DFT results

optB86b-vdW gives CoSn-type RhPb an E_form of -0.03 eV atom⁻¹. Experimentally, it has a formation enthalpy of -33 kJ/mol (high-temperature direct synthesis calorimetry).
r2SCAN+D4 predicts that fluorite-type AuIn2 has an effective isotropic shear modulus μ of 22.8 GPa, a tensile modulus (isotropic) of 61.9 GPa, a Poisson's ratio of a randomly oriented polycrystal of 0.357, a stiffness matrix element C11 of 97.9 GPa, a stiffness matrix element C12 of 59.7 GPa and a stiffness matrix element C13 of 59.7 GPa.
r2SCAN+rVV10 with independent particles and HSE06's gap, where absorption reaches 1 per μm gives Cs3Cu2I5 (Pnma, no. 62) (cell and ions relaxed in r2SCAN+rVV10) a theoretical Eg,opt of 4.04 eV. As measured, it has an optical gap of 4.25 eV (as the lowest-energy peak, at 10 K, by photoluminescence excitation spectroscopy, on a single crystal).
SCAN predicts that trilithium nitride (P6/mmm, no. 191) has an E_form of -0.47 eV atom⁻¹. As measured, Li3N (P6/mmm) has a formation enthalpy of -164.56 kJ/mol (298 K).
optB86b-vdW gives NaMgF3 (Pnma) an effective isotropic shear modulus μ of 43.6 GPa, a tensile modulus (isotropic) of 109 GPa, a Poisson's ratio of a randomly oriented polycrystal of 0.248, a stiffness matrix element C11 of 138 GPa, a stiffness matrix element C12 of 41.0 GPa and a stiffness matrix element C13 of 50.2 GPa. Experimentally, NaMgF3 (Pnma) has a shear modulus of 46.7 GPa (single crystal, Brillouin spectroscopy).
PBE0 gives Zn3P2S8 (P-4n2, no. 118) (with r2SCAN cell and atomic positions) a theoretical direct band gap of 4.19 eV. In experiments on it, the band gap is 3.12 eV (optical).
PBE0 predicts that 3C-carborundum (F-43m, no. 216) has a mean atomic volume of 10.3 Å³/atom. As measured, it has a volume of 10.35 Å³/atom (diffraction).
r2SCANh predicts that BaNd2Ti3O10 (P21/m, no. 11) (remark: it relaxed far from the starting structure) has an E_form of -3.58 eV atom⁻¹.
r2SCAN0 gives A-type dipraseodymium trioxide (remark: 4f levels left out) a theoretical band gap of 6.21 eV. In experiments on Pr2O3 (P-3m1), the optical gap is 3.9 eV (at an unstated temperature, on a single crystal).
PBE+D3 gives α-SnS (Pnma) (remark: of the electrons alone, at long wavelengths) a n of 4.10 and an optical birefringence of 0.341. When SnS (Pnma) is measured, the refractive index is 3.6 (single crystal, doped, infrared reflectivity).
PBE gives B2 ScIr (Pm-3m) an E_form of -1.02 eV atom⁻¹. As measured, ScIr (Pm-3m) has a formation enthalpy of -179.4 kJ/mol (powder, direct synthesis calorimetry).
RPBE gives bytízite (Cu3SbSe3) an E_form of -0.10 eV atom⁻¹. When Cu3SbSe3 (Pnma) is measured, the formation enthalpy is -164 kJ/mol (298 K, EMF).
HSEsol gives K3GdF6 (P21/c, no. 14) a cell parameter a of 6.305 Å, a b of 6.558 Å, a lattice constant c of 10.860 Å and a beta of 124.08 °. As measured, K3GdF6 (P21/c) has a = 6.376, b = 6.592 Å (single crystal, single-crystal X-ray diffraction, on the paper's own axes).
HSEsol predicts that half-Heusler hafnium nickel stannide has a theoretical band gap of 0.49 eV. Measurements on it find a band gap of 0.49 eV (roughly, above 200 K, from the activation of conduction, on a single crystal).
vdW-DF2 gives α-dicobalt silicate an E_form of -1.81 eV atom⁻¹. As measured, it has a formation enthalpy of -336.2 kcal/mol (298 K).
revPBE+D3 gives cementite (triiron carbide) an effective isotropic shear modulus μ of 86.8 GPa, a tensile modulus (isotropic) of 231 GPa, a Poisson's ratio of a randomly oriented polycrystal of 0.330, a stiffness matrix element C11 of 386 GPa, a stiffness matrix element C12 of 167 GPa and a stiffness matrix element C13 of 138 GPa. In experiments on Fe3C (Pnma), the shear modulus is 74 GPa (laser ultrasonics at room temperature), the Young's modulus is 196 GPa (cementite, polycrystal) and the Poisson's ratio is 0.301 (laser ultrasonics at room temperature).
r2SCAN+rVV10 gives CeRu2Si2 (I4/mmm, no. 139) a mean atomic volume of 17.0 Å³/atom. As measured, it has a volume of 17.15 Å³/atom (diffraction).
optB88-vdW predicts that rock-salt thorium monosulphide has an E_form of -1.95 eV atom⁻¹. When ThS (Fm-3m) is measured, the formation enthalpy is -2.05 eV/atom (single crystal, 298 K).
PBE0 predicts that 3R-copper(I) chromite has an E_form of -1.73 eV atom⁻¹. As measured, it has a formation enthalpy of -670.8 kJ/mol (delafossite 3R, powder, 298 K, third-law analysis of literature emf data with measured heat capacity).
r²SCAN gives Mn3B4 (Immm) a mean atomic volume of 8.1 Å³/atom. Measurements on it find a volume of 8.24 Å³/atom (diffraction).
B3LYP gives chalcopyrite cadmium germanium diphosphide a high-frequency relative permittivity of 10.4. As measured, it has an electronic permittivity of 9.85 (chalcopyrite).
r2SCANh gives hexagonal CrH (P63/mmc) a spin moment per Cr atom of 2.95 Bohr magnetons.
BEEF-vdW predicts that brownmillerite dicalcium ferrite has a mean atomic volume of 12.8 Å³/atom. In experiments on it, the volume is 12.38 Å³/atom (diffraction).
PBE+D3 predicts that CsDyZnTe3 (Cmcm, no. 63) has a cell parameter a of 4.353 Å, a b of 16.709 Å and a lattice constant c of 11.531 Å. In experiments on it, a = 4.384, b = 16.709, c = 11.619 Å (153 K, diffraction, on the paper's own axes).